{"compound": "CuAuBa", "space_group": "#187", "system": "Zn substituting for Au, 1 in 8", "method": "SG4", "remark": "doubtful", "DOS near E_F (about ±0.4 eV) [states/eV per atom]": 0.431}
{"compound": "V5Ga2Si", "space_group": "I4/mcm", "method": "PBEsol+SOC", "DOS near E_F (about ±0.4 eV) [states/eV per atom]": 0.631}
{"compound": "gamma-TeO2(1 0 0)", "system": "8.6 Å film", "method": "hybrid DFT (HSE06)", "computed band gap [eV]": 3.76, "measured": "bulk TeO2 (amorphous): optical gap = 3.37 eV"}
{"compound": "SrAs3", "space_group": "#12", "system": "Si substituting for As (3-fold site), 1 in 48", "method": "r2SCAN+D3(BJ)-ATM", "DOS near E_F (about ±0.4 eV) [states/eV per atom]": 0.089}
{"compound": "SnPb5Se6", "space_group": "#38", "system": "2D sheet, 2 layers", "method": "DFT (LDA)", "remark": "doubtful", "CBM depth below vacuum [eV]": 3.50}
{"compound": "Pt2Co4TaTi", "space_group": "#25", "system": "neutral Co monovacancy (site 4 of 4), 32-atom cell", "method": "DFT (PBEsol)", "DOS near E_F (about ±0.4 eV) [states/eV per atom]": 0.797, "spin polarization near E_F [%]": -42.31, "total magnetic moment per cell [Bohr magnetons]": 8.813, "maximum local spin moment [Bohr magnetons]": 1.104}
{"compound": "TaKO3", "space_group": "#221", "system": "Ag substituting for Ta, 12.5% Ag", "method": "WC", "remark": "doubtful", "total magnetic moment per cell [Bohr magnetons]": 0.385, "maximum local spin moment [Bohr magnetons]": 0.136}
{"compound": "Cd2Cs2SPo2(0 1 0)", "space_group": "#12", "system": "9.4 Å film", "method": "BLYP", "computed minimum vertical band gap [eV]": 1.575}
{"compound": "Sn2Ca12SiGeO4", "space_group": "#25", "method": "hybrid DFT (HSE06)", "computed band gap [eV]": 0.46}
{"compound": "Pb5SnTe6", "space_group": "P2/m", "method": "hybrid DFT (HSE06)", "computed widest gap in the density of states around E_F [eV]": 0.896, "computed highest occupied to lowest unoccupied eigenvalue gap [eV]": 0.896}
{"compound": "W3NbCN3", "space_group": "#187", "system": "Sb substituting for W, 1 in 9", "method": "PET-MAD-S 1.6 (machine-learned potential)", "substitution energy E_sub [eV]": 3.75}
{"compound": "Ga2Ca3Ge2(0 1 0)", "space_group": "#71", "system": "11.1 Å film", "method": "HSEsol", "DOS near E_F (about ±0.2 eV) [states/eV per atom]": 0.310}
{"compound": "MnGa4", "space_group": "R-3m", "method": "DFT (PBEsol)", "DOS near E_F (about ±0.4 eV) [states/eV per atom]": 0.393, "maximum local spin moment [Bohr magnetons]": 1.054, "measured": "MnGa4 (cubic PtHg4 type, Im-3m): ordered moment = 0.8 μB (for Mn, 1.5 K, neutron powder diffraction)"}
{"compound": "Tl3Sr5", "space_group": "#69", "system": "neutral Tl monovacancy (site 1 of 3), 32-atom cell", "method": "DFT (r2SCAN)", "DOS near E_F (about ±0.4 eV) [states/eV per atom]": 1.032}
{"compound": "SnCu2Br6", "space_group": "#148", "system": "2D sheet, 4 layers", "method": "HISS", "IP [eV]": 7.25}
{"compound": "Bi2Sb4Se3Te6", "space_group": "#8", "method": "r2SCAN+D3(BJ)", "average electron effective mass [mₑ]": 0.10}
{"compound": "InSb2", "space_group": "#191", "method": "DFT (PBEsol)", "V/N [Å3/atom]": 26.9}
{"compound": "AgGaS2", "space_group": "I4/mcm", "method": "hybrid DFT (HSE06)", "lowest photon energy hν with α ≥ 10 μm⁻¹ [eV]": 3.441, "reflectance at 589 nm [%]": 20.92, "refractive index at a wavelength of 193 nm": 2.595, "extinction coefficient at 193 nm": 2.119, "measured": "AgGaS2 (chalcopyrite, I-42d): refractive index = 2.32"}
{"compound": "Ni2PdPt", "space_group": "#99", "method": "DFT (PBEsol)", "DOS near E_F (about ±0.4 eV) [states/eV per atom]": 1.483, "spin polarization near E_F [%]": -42.18, "maximum local spin moment [Bohr magnetons]": 0.790}
{"compound": "MoTiC", "system": "film, in (11-20) orientation,, about 8 Å thick, with Hf for the outermost Ti", "method": "DFT (PBEsol)", "nearest-neighbor distance averaged over all atoms [Å]": 2.056, "distance between the outermost atomic planes [Å]": 6.451, "distance from a substituted site to the nearest host atom in the film [Å]": 2.134}
{"compound": "NiCsI3(10-10)", "space_group": "#194", "system": "20.5 Å film", "method": "MS-PBEl", "remark": "not the ground state", "IP [eV]": 4.70}
{"compound": "Sc6Te3SeS2", "space_group": "#12", "system": "neutral Te monovacancy (site 1 of 2), 36-atom cell, from the pure elements", "method": "DFT (r2SCAN)", "defect formation energy [eV]": 3.51}
{"compound": "SnPb4Se2Te3", "space_group": "#44", "method": "DFT (r2SCAN)", "computed band gap [eV]": 0.59}
{"compound": "Ti2Zr2Te3Se4S", "space_group": "#6", "method": "HSE06+D3(BJ)", "computed band gap [eV]": 0.00}
{"compound": "Bi2CuTi4(1 0 1)", "space_group": "#140", "system": "4.4 Å film", "method": "DFT (PBEsol)", "electron work function [eV]": 4.21}
{"compound": "HgSbP", "space_group": "#156", "system": "Ge substituting for Sb, 1 in 9", "method": "DFT (LDA)", "DOS near E_F (about ±0.4 eV) [states/eV per atom]": 0.318}
{"compound": "VWS3Se", "space_group": "#44", "method": "HSE06+D3(BJ)", "maximum local spin moment [Bohr magnetons]": 1.168}
{"compound": "Cs2HfBr2Cl3I", "space_group": "Fmm2", "method": "evGW0@r2SCAN", "computed band gap [eV]": 5.64}
{"compound": "AlPdPt", "space_group": "#62", "method": "rev-vdW-DF2", "DOS near E_F (about ±0.4 eV) [states/eV per atom]": 0.339}
{"compound": "L12 CrCo3", "space_group": "Pm-3m", "method": "DFT (PBEsol)", "remark": "doubtful", "V/N [Å3/atom]": 10.2}
{"compound": "Sn2Al3PtCa3", "space_group": "#189", "method": "DFT (PBEsol)", "lowest zone-center optical phonon frequency (negative if imaginary) [cm⁻¹]": 79.65}
{"compound": "Mo3Ti", "space_group": "#11", "method": "vdW-DF2", "computed band gap [eV]": 0.00}